| Formula | Space group | Case | Method | Remark | Result | measured |
|---|---|---|---|---|---|---|
| CaCoNiSi2 | P42/mmc | - | DFT-r2SCAN | - | heat of formation -0.6 eV/atom | - |
| Au4Zn4Ge | I4/mmm | - | DFT-PBEsol | - | frequency of the lowest Γ-point optical mode (negative values denote imaginary frequencies) -29.30 cm⁻¹ | - |
| HfTi5Ga4 | P4/m | in the unit cell of HfTi5Si4 | DFT (LDA) | - | DOS within ~0.2 eV of EF 1.247 states/eV per atom | - |
| Ta5Pd | C2/m | - | EAM (force field) | without LO-TO splitting | highest-frequency Γ mode without LO–TO splitting 171 cm⁻¹ | - |
| MgHg3S2Se2 | R3m | +2% biaxial strain in the (0001) plane, other dimensions held | DFT-r2SCAN | - | reflectance at 589 nm 25.12 %; 589 nm refractive index 2.853; k (589 nm) 0.628; 193 nm refractive index 2.207; k (193 nm) 1.513 | - |
| manganese aluminum | Pm-3m | under uniaxial strain of +0.75% in the [111] direction | WC | - | mean atomic volume 12 Å³ per atom | - |
| Nb2VSiGe5 | C2 | - | DFT-PBEsol | - | frequency of the lowest Γ-point optical mode (negative values denote imaginary frequencies) 106.0 cm⁻¹ | - |
| ZnSnO3 | R32 | - | DFT (LDA) | - | frequency of the lowest Γ-point optical mode (negative values denote imaginary frequencies) 121.4 cm⁻¹ | - |
| Pt3Ni3PdSi2 | I-4m2 | P = 6 GPa | DFT-PBEsol | - | calculated band gap Eg 0.0 eV | - |
| Ge2Si2C | Imm2 | - | DFT-HSE06 | - | DOS within ~0.2 eV of EF 0.033 states/eV per atom | - |
| CsRbLi2SiO4 | P-1 | - | DFT-r2SCAN | - | mean atomic volume 15 Å³ per atom | - |
| Ga7AlTe2Se6 | P3m1 | under uniaxial strain of -1% in the [1-100] direction | GLLB-SC | - | direction-averaged hole mass mh (harmonic mean) 0.329 m₀ | - |
| TiCuAl2 | P4/mmm | - | DFT-HSE06 | - | calculated band gap Eg 0.0 eV | - |
| Co5PdNi2 | R3m | P = 10 GPa | DFT-PBEsol | - | relative change in volume ΔV/V0 -3.847 % | - |
| C5H5N3O | P-1 | - | rVV10 | - | mean atomic volume 9 Å³ per atom | volume = 9.55 Å³/atom (10 K, diffraction) |
| HgCd3S2Se2 | R3m | - | DFT-HSE06 | - | calculated lowest direct bandgap 1.008 eV | - |